Cu7O3 (C2/m) by r2SCAN -> average volume per atom 12.6 Å^3/atom
Li4MgTiGa2 (P-4m2) by PBEsol -> average volume per atom 15.9 Å^3/atom
hexagonal Cr₅Si₃ by r2SCAN+rVV10 -> average volume per atom 12.4 Å^3/atom; vs measured: Cr5Si3 (I4/mcm): volume 12.18 Å³/atom (diffraction)
Al1 Mn4 Nb1 Si1 W1 (R3m, no. 160) by r2SCAN+rVV10 -> average volume per atom 12.4 Å^3/atom